{"compound": "KPuVBr6", "space_group": "P-31c", "method": "r2SCAN+U+rVV10", "calculated lowest direct bandgap [eV]": 1.10, "calculated E_gap with SO coupling [eV]": 0.95}
{"compound": "RuAs4", "space_group": "P21/c", "method": "HSE06", "calculated lowest direct bandgap [eV]": 0.96, "calculated E_gap with SO coupling [eV]": 0.73}
{"compound": "Rb3NaMnCl6", "space_group": "R-3m", "method": "HSE06", "calculated lowest direct bandgap [eV]": 5.02}
{"compound": "NaBrCl3", "space_group": "No. 1", "method": "HSE06", "calculated lowest direct bandgap [eV]": 3.35, "calculated E_gap with SO coupling [eV]": 3.28}
{"compound": "Fr2AgCl7", "space_group": "No. 139", "method": "HSE06", "calculated lowest direct bandgap [eV]": 1.79, "calculated E_gap with SO coupling [eV]": 1.72, "calculated smallest same-k valence-to-conduction gap with SOC [eV]": 1.78}
{"compound": "RbLiSiF6", "space_group": "P312", "method": "HSE06", "calculated lowest direct bandgap [eV]": 9.39, "calculated E_gap with SO coupling [eV]": 9.31}
{"compound": "dimethylammonium trichlorocuprate", "space_group": "No. 2", "method": "HSE06", "calculated lowest direct bandgap [eV]": 2.86}
{"compound": "C26H28Cl2CuN4O8", "space_group": "P-1", "method": "r2SCAN+rVV10", "calculated lowest direct bandgap [eV]": 2.21}
{"compound": "RbH3", "space_group": "No. 160", "method": "HSE06", "calculated lowest direct bandgap [eV]": 4.52, "calculated E_gap with SO coupling [eV]": 4.37}
{"compound": "RbAgPu2Cl8", "space_group": "No. 10", "method": "r2SCAN+rVV10", "calculated lowest direct bandgap [eV]": 1.08, "calculated E_gap with SO coupling [eV]": 0.90}
{"compound": "NH4MnCl3", "space_group": "No. 14", "method": "HSE06", "calculated lowest direct bandgap [eV]": 5.36}
{"compound": "RbYS2", "space_group": "No. 166", "experiment": "RbYS2 (R-3m): band gap = 4.04 eV (doped, band edge in photoluminescence excitation)", "method": "HSE06", "calculated lowest direct bandgap [eV]": 4.00, "calculated E_gap with SO coupling [eV]": 3.23}